- HfZrCrN3 [I4mm]: PBE (remark: doubtful: differences from other cells or methods may come from unequal k-meshes, smearings or other settings) largest local spin magnetic moment μ_spin 2.386 μ_B
- In5NP3As [Cm]: PET-OMat-S (machine-learned potential) cell volume per atom 24.6 Å³ per atom
- MnSbTe3 [C2/m]: LDA largest local spin magnetic moment μ_spin 3.251 μ_B
- GaTaSe4 [P2/m]: PBE+D3(BJ) length of lattice vector a 5.857 Å, cell length b 3.531 Å, cell parameter along the c axis 6.506 Å, ρ 6.995 g/cm3, average nearest-neighbor distance 2.558 Å, β (conventional cell) 91.67 °
- NbWTi2O8 [Cm]: r2SCAN cell volume per atom 12.4 Å³ per atom
- ZrTi2Nb2N5 [R3m], -3.6% uniaxial strain along [0001], other dimensions held: PBEsol (remark: doubtful: the k-mesh, or the interpolation on it, may be too coarse) density of states within about 0.2 eV of the Fermi energy 0.402 states/eV per atom
- Sb3O7F [Cmmm], biaxial ε∥ = +2%, (010) plane: PBE density of states within about 0.4 eV of the Fermi energy 0.113 states/eV per atom, ⟨σ∥⟩ (tension positive) 7.515 GPa
- HgS [P63mc], biaxial ε∥ = +1.5%, (0001) plane: Stillinger-Weber (force field) cell volume per atom 25.5 Å³ per atom; vs experiment: unstrained HgS (F-43m): volume = 25.05 Å³/atom (diffraction)